Simulation summary

| Compound | Space group | System | Method | Remark | Cell volume per atom [Å³ per atom] | experiment |
|---|---|---|---|---|---|---|
| Ti2AuC MAX phase | - | - | r2SCAN | - | 14 | - |
| KBC | P63/mmc, No. 194 | - | LDA | - | 11 | - |
| VW | Cmmm, No. 65 | - | r2SCAN | - | 15 | - |
| CdZn3TeSSe2 | Amm2, No. 38 | - | PBEsol | - | 24 | - |
| Pt5In | P-62m, No. 189 | - | PET-OMat-S (machine-learned potential) | - | 16 | - |
| V3SnN | Pm-3m, No. 221 | - | r2SCAN | - | 13 | - |
| Ca6HfS8 | Fm-3m, No. 225 | - | r2SCAN | - | 24 | - |
| CdS | R3m, No. 160 | - | PET-MAD-S 1.6 (machine-learned potential) | - | 25 | CdS (F-43m): volume 24.81 Å³/atom (diffraction) |
| InGa5Se5S | Cm | - | HSE06+D3(BJ) | - | 24 | - |
| CuZn2WAs4 | I-42m, No. 121 | - | HSE06 | - | 23 | - |
| Rb3TlCl4 | I4/mmm, No. 139 | - | r2SCAN+D3(BJ)-ATM | - | 35 | - |
| CaFe2Si2 | I4/mmm | -1% uniaxial strain along [100] | HSE12 | doubtful | 17 | - |
| Ba2ZrPbO6 | Fm-3m, No. 225 | uniaxial [111] strain of -0.5% | PET-MAD-S 1.6 (machine-learned potential) | - | 15 | - |
| Zr3S3Se2Te | P3m1 | -2.4% biaxial strain in the (0001) plane | LDA | - | 22 | - |
| LiScAuAl | F-43m, No. 216 | - | HSE06 | - | 16 | - |
| Ca3AlO | Pm-3m, No. 221 | - | HSE06 | - | 23 | - |
| NbIr3 | Pm-3m, No. 221 | under biaxial strain of +0.75% in the (001) plane | HSE06 | - | 15 | unstrained NbIr3 (Pm-3m): volume 14.75 Å³/atom (diffraction) |
| RbTaSe2 | P-6m2, No. 187 | - | WC | - | 23 | - |
| Sb2S3 | P21/c, No. 14 | - | rVV10 | - | 27 | Sb2S3 (Pnma): volume 24.38 Å³/atom (293 K, diffraction) |
| Al3NAs2 | I-4m2, No. 119 | under 12 GPa pressure | LAK | - | 16 | - |
| Na2Bi2O2SSe | P4mm | +0.75% uniaxial strain along [001] | LDA | - | 19 | - |
| Sc6BiSb2S3 | C2/m, No. 12 | - | AM05 | - | 21 | - |
| SiO2 | P6322, No. 182 | - | optB88-vdW | - | 15 | SiO2 (P3121): volume 12.58 Å³/atom (diffraction) |
| BaMgOPo | P63mc, No. 186 | under biaxial strain of +2% in the (0001) plane | HSE06 | - | 29 | - |
| C15 ZrCo2 | - | uniaxial [001] strain of -0.8% | r2SCAN | - | 13 | unstrained ZrCo2 (Fd-3m): volume 13.89 Å³/atom (diffraction) |
| K2NaIrF6 | Fm-3m, No. 225 | - | PBEsol | - | 15 | - |
| Sn2PbSi | P-6m2, No. 187 | - | r2SCAN | - | 32 | - |
| Al2PSb | I-42d | - | LDA | - | 24 | - |
| VMoCu2Al2 | P4mm | - | r2SCAN+SOC | - | 14 | - |
| monteponite (CdO) | - | - | r2SCAN | - | 13 | volume 12.95 Å³/atom (diffraction) |
| TiAu2 | I4/mmm, No. 139 | uniaxial [100] strain of +2.4% | MACE-MPA-0 (machine-learned potential) | - | 17 | unstrained TiAu2 (I4/mmm): volume 16.74 Å³/atom (diffraction) |
| IrRh2Si2 | C2/m, No. 12 | - | rev-vdW-DF2 | - | 14 | - |